First-principles data

[PET-MAD-S 1.6 (machine-learned potential)] NbCu2Pt (P4/mmm): ΔEf = -0.06 eV per atom
[mBEEF] Sr2PdCu (R3m), -1% biaxial strain in the (11-20) plane: calculated bandgap energy = 0.00 eV
[DFT (PBEsol)] chalcopyrite GaAlAs2 (I-42d): mean atomic volume = 22.8 Å^3/atom
[HSE06 hybrid DFT] TiRu3C (Pm-3m): ν_VRH = 0.233, vL (polycrystal) = 7.739 km s⁻¹, polycrystalline transverse sound velocity = 4.565 km s⁻¹, elastic Debye temperature θD = 648.1 K
[PBEsol+DMFT] HfMo3N4 (Pm-3m): largest local d moment surviving at long times in the paramagnet = 0.290 μB, instantaneous d-shell moment (maximum over sites) = 1.711 μB, m*/m_band = 1.276
[PET-MAD-S 1.6 (machine-learned potential)] ordered HgSe0.25Te0.75 (P-4m2): ΔEf = -0.22 eV per atom
[HISS] BeZn2Se3 (P3m1), at 1 GPa: calculated bandgap energy = 3.57 eV
[TM] KInF2Cl2 (P4/mmm): mean atomic volume = 23.6 Å^3/atom
[vdW-DF-cx] SnH3Cl (Cmc21), at 4 GPa: frequency of the lowest Γ-point optical mode (negative values denote imaginary frequencies) = 27.00 cm⁻¹
[MS2] bismuth oxyselenide (I4/mmm): mean atomic volume = 18.2 Å^3/atom; vs measured: volume = 18.49 Å³/atom (diffraction)
[DFT-LDA] ZnGePAs (I212121): mean atomic volume = 20.8 Å^3/atom
[PET-OMAD-S (machine-learned potential)] Mg2Hg2SSeTe2 (Cmm2): mean atomic volume = 29.5 Å^3/atom
[DFT (PBEsol)] Hf2PtNiGe2 (P-4m2): frequency of the lowest Γ-point optical mode (negative values denote imaginary frequencies) = 107.8 cm⁻¹, isotropic average of the lattice thermal conductivity tensor at 300 K = 12.12 W/mK, κL (⊥ c, 300 K) = 12.77 W/mK, κL along the c axis at 300 K = 10.84 W/mK, lattice thermal conductivity (κxx + κyy + κzz)/3 at 300 K with one isotope per element = 12.39 W/mK
[DFT (PBEsol)] BaCuIn (P-6m2): ΔEf = -0.17 eV per atom
[r2SCAN meta-GGA] Pb4Bi2O (I4/mmm): frequency of the lowest Γ-point optical mode (negative values denote imaginary frequencies) = -131.9 cm⁻¹
[DFT (PBEsol)] Zr2CrMn2Fe (C2/m) (remark: doubtful; without LO-TO splitting): top zone-centre optical mode = 334 cm⁻¹
[HSE06+D3(BJ)] 1T-tantalum disulfide, +1.2% uniaxial strain along [11-20]: calculated bandgap energy = 0.00 eV
[HSEsol+SOC] Cr2MoVN4 (P3m1), +1.6% biaxial strain in the (0001) plane: N(E) within ~0.2 eV of EF = 0.332 states/eV per atom, strain energy per atom = 10.96 meV atom⁻¹, average in-plane normal stress (+ tensile, − compressive) = 12.62 GPa
[r2SCAN meta-GGA] GaScIn2N4 (Cm): total (electronic + ionic) dielectric constant = 58.8
[HISS] Cd4Zn3S5Te2 (R3m): mean atomic volume = 25.1 Å^3/atom
[r2SCAN meta-GGA] PbSi7C2Ge6 (Imm2) (remark: without LO-TO splitting): top zone-centre optical mode = 631 cm⁻¹
[r2SCAN meta-GGA] SrSe3 (Pc) (remark: doubtful): orientationally averaged electronic relative permittivity εr,∞ = 7.304, static refractive index n(0) averaged over directions = 2.703
[SevenNet-0 (machine-learned potential)] HfPtAl (P63/mmc) (remark: without LO-TO splitting): top zone-centre optical mode = 319 cm⁻¹
[PET-OMat-S (machine-learned potential)] Ba2In6BiSb (Amm2) (remark: doubtful: it relaxed to a cell whose proportions differ from the given one's by over 8%): polycrystalline transverse sound velocity = 0.758 km s⁻¹, elastic Debye temperature θD = 79.16 K